Ti3ZnAl2 (space group P4/mmm) | LDA | calculated band gap: 0.00 eV
YWN₃ (yttrium tungsten nitride) (space group R3c, no. 161), at 2.5 GPa | WC | calculated band gap: 1.61 eV
GaAl₂B₂N₅ (space group R3m, no. 160) | HSE | calculated band gap: 3.87 eV
wurtzite SiGe (space group P63mc), at 2 GPa | WC | calculated band gap: 0.31 eV [lab value: Si0.5Ge0.5 (alloy, amorphous): optical gap = 1.43 eV (film, hydrogenated a-Si,Ge:H, about 50 at.% Ge, magnetron sputtered, Tauc plot)]
Mg₂PbSe₄ (magnesium lead selenide) (space group I4̄2m, no. 121) | HSE | calculated band gap: 1.80 eV
Cu2InGaSe4 (space group I-4) | HSE | calculated band gap: 2.21 eV
ScHfIr₂ intermetallic (space group C2/m, no. 12) | HSE | calculated band gap: 0.00 eV
3R-WSe₂ (space group R3m, no. 160), +1% (0001) biaxial strain, out-of-plane dimension fixed | r²SCAN+D3(BJ) | calculated band gap: 1.13 eV [lab value: unstrained WSe2 (2H, P63/mmc): band gap = 1.3 eV (time-resolved ARPES)]